Calculated properties

ordered Mo0.25W0.75SSe, free-standing 2D crystal by HSE06@PBE -> computed band gap 2.22 eV
hexagonal Bi2AuAgSr2 in P-6m2, #187, (11-20) facet, 7.4 Å slab by PBE+D3(BJ) -> computed band gap 0.00 eV
NaLiTa2O6 in R3 by HSE06@PBE -> computed band gap 6.49 eV
hexagonal WO3 in P6/mmm by DFT (LDA) -> computed band gap 0.55 eV; vs observed: WO3 (hexagonal, P6/mmm): optical gap = 3.17 eV (nanostructure, hydrothermal nanosheet film grown with 20% ethanol, UV-Vis Tauc plot)
baddeleyite-type TaNO, (010) facet, 10.1 Å slab by DFT-PBE -> computed band gap 0.65 eV; vs observed: bulk TaNO (P21/c): band gap = 2.37 eV (powder, optical)
monoclinic BGa2Al3Sb6 in Cm, #8 by HSE06@PBE -> computed band gap 1.26 eV
Sb2SeTe2 in R3m, sheet, 2 layers by DFT-HSE06 -> computed band gap 0.62 eV; vs observed: bulk Sb2SeTe2 (alloy, R-3m): band gap = 0.24 eV (300 K, infrared transmission)
orthorhombic NbTi2Hf2C4N in Imm2, #44 by DFT-PBEsol -> computed band gap 0.00 eV
monoclinic AuAgK4As2 in C2/m, #12 by DFT-PBEsol -> computed band gap 1.03 eV
trigonal Hg3SSeTe in P3m1, #156, (11-20) facet, 6.7 Å slab by DFT-HSE06 -> computed band gap 1.42 eV
triclinic ordered AlSb0.2P0.4As0.4 in P1, #1 by HSE06@PBE -> computed band gap 1.91 eV
rock-salt CsF in Fm-3m, (110) surface, 12.6 Å film by HSE06@PBE -> computed band gap 6.20 eV; vs observed: bulk CsF (rocksalt, Fm-3m): band gap = 9.9 eV